When alpha-lithium oxide is calculated with HSEsol, the bulk modulus is 91 GPa. In the lab, Li2O (Fm-3m) shows a bulk modulus of 90 GPa (anti-fluorite).

We ran BEEF-vdW on triclinic NaYbP2S6 (space group P-1, triclinic) and found that its net moment is 0.10 μB per atom.

We ran optB86b-vdW on body-centered cubic tantalum and found that its bulk modulus is 205 GPa. When Ta (Im-3m) is measured, the bulk modulus is 200 GPa (298 K, isothermal).

We ran vdW-DF2 on blue gold (AuIn2) and found that its longitudinal speed of sound is 2.12 km/s, its transverse speed of sound is 0.964 km/s and its Debye temperature is 104 K. Measurements on it find a Debye temperature of 187 K (CaF2 type, calorimetric, from 1.4-4.2 K heat capacity, low-temperature calorimetry).

We ran HSE06 on monoclinic Ba(IO3)2·H2O (space group C2/c, monoclinic) and found that its energy of formation is -1.01 eV per atom. In experiments on it, the formation enthalpy is -1.119 eV/atom (monoclinic).

When DyFeO3 orthoferrite (r2SCAN+rVV10 optimized structure) is calculated with HSE06 (remark: on the structure from r²SCAN+rVV10), the electronic permittivity is 4.99.

We ran MS2 on Zr2InC MAX phase and found that its bulk modulus is 128 GPa. Measurements on it find a bulk modulus of 127 GPa (211 MAX phase, hexagonal, powder, high-pressure XRD in DAC).

When rock-salt zirconium nitride (space group Fm-3m, cubic) is calculated with r²SCAN, the elastic constant C11 is 554 GPa, the elastic constant C33 is 554 GPa, the elastic constant C44 is 126 GPa and the elastic constant C66 is 126 GPa. Experimentally, it has a C11 of 471 GPa (rock salt) and a C44 of 138 GPa (295 K, neutron scattering).

When wolframite-type magnesium molybdate is calculated with revPBE, the lattice constant a is 4.780 Å, the lattice constant b is 5.842 Å, the lattice constant c is 4.959 Å and the cell angle β is 90.22 degrees.

We ran DD-r2SCANH with spin-orbit coupling on rock-salt SrO (space group Fm-3m) (on the r2SCAN structure) and found that its theoretical least direct gap is 6.19 eV. As measured, SrO (Fm-3m) has a smallest direct gap of 5.79 eV (at X, at an unstated temperature, by optical measurements, on a single crystal).

We ran revPBE on hexagonal thallium (Tl) (space group P63/mmc, hexagonal) and found that its lattice constant a is 3.655 Å and its lattice constant c is 5.704 Å. In experiments on it, a = 3.45, c = 5.52 Å (hcp, phase stable below 230 C).

When tetragonal gadolinium vanadate (GdVO4) (space group I41/amd, tetragonal) is calculated with PBEsol, the spin moment of Gd is 6.81 μB.